Simulation summary

α-SnO (P4/nmm) by r²SCAN+U → cell volume per atom 17.9 Å^3/atom [measured: volume 18.13 Å³/atom (296 K, diffraction)]